At the DFT-PBEsol level, the P(B) defect in tetragonal Ni₂B [I4/mcm] (sublattice concentration 1/8) shows a lattice parameter a of 4.971 Å, a lattice constant c of 4.257 Å, an average distance from the impurity site to the 10 nearest atoms of 2.211 Å and a change in cell volume per atom of 3.267 %.
According to DFT-PBE, the Cu(Ag) defect (site 1 of 2) in orthorhombic Ag₃Cl₂Br [Immm] (sublattice concentration 1/15) has a lattice parameter a of 4.068 Å, a lattice constant b of 5.646 Å, a lattice constant c of 12.25 Å, an average distance from the impurity site to the 6 nearest atoms of 2.865 Å and a change in cell volume per atom of 2.012 %.
At the PBE+D3(BJ) level, Sn3S2Se4 [Cm] shows a lattice parameter a of 19.64 Å, a lattice constant b of 3.787 Å, a lattice constant c of 5.945 Å, a ρ of 5.529 g/cm3, a ⟨dNN⟩ of 2.655 Å and a ∠(a, c) of the conventional cell of 90.00 °.
According to DFT-PBEsol, the Ga(Zn) defect (site 3 of 3) in trigonal ordered Cd₀.₂₅Zn₀.₇₅O [P3m1] (8.33% Ga doping, +0.75% biaxial strain in the (0001) plane) has a lattice parameter a of 3.318 Å, a lattice constant c of 10.91 Å, an average distance from the impurity site to the 4 nearest atoms of 1.901 Å and a change in cell volume per atom of 0.585 %.
According to DFT-PBE, Al2Cu [P-3m1] has a lattice parameter a of 2.878 Å and a lattice constant c of 6.202 Å.
According to DFT-PBEsol, orthorhombic PtNi₂Al₃ [Cmmm] has a lattice parameter a of 4.123 Å, a lattice constant b of 12.31 Å and a lattice constant c of 2.994 Å.
At the DFT (LDA) level, tetragonal RhCuAl₄ [I422] shows a lattice parameter a of 5.944 Å, a lattice constant c of 4.948 Å, a ρ of 5.213 g/cm3, a ⟨dNN⟩ of 2.521 Å and a min. internuclear distance of 2.474 Å.
At the DFT-PBEsol level, rhombohedral ordered Si₀.₅Sn₀.₅ [R3̄m] shows a lattice parameter a of 4.241 Å and a lattice constant c of 41.48 Å.
At the DFT-r2SCAN level, rhombohedral Al₇AsSb₆ [R3m] shows a lattice parameter a of 4.325 Å and a lattice constant c of 74.11 Å.
At the DFT-PBE level, a freestanding sheet of FeS shows a lattice parameter a of 3.601 Å, a ⟨dNN⟩ of 2.180 Å, a distance between the outermost atomic planes of 2.456 Å and an average distance between Fe and its 4 nearest neighbours of 2.180 Å.
At the DFT-PBEsol level, the In(Cd) defect in cubic ordered Cd₀.₂₅Zn₀.₇₅S [P4̄3m] (sublattice concentration 1/4) shows a lattice parameter a of 5.503 Å, an average distance from the impurity site to the 4 nearest atoms of 2.531 Å and a change in cell volume per atom of 1.487 %.
According to DFT-PBEsol, orthorhombic ZrRuP [Pnma] has a lattice parameter a of 6.394 Å, a lattice constant b of 3.853 Å, a lattice constant c of 7.283 Å, a ρ of 8.265 g/cm3, a ⟨dNN⟩ of 2.502 Å and a min. internuclear distance of 2.388 Å. Experiment gives it a = 6.401, b = 3.868, c = 7.32 Å (on the paper's own axes).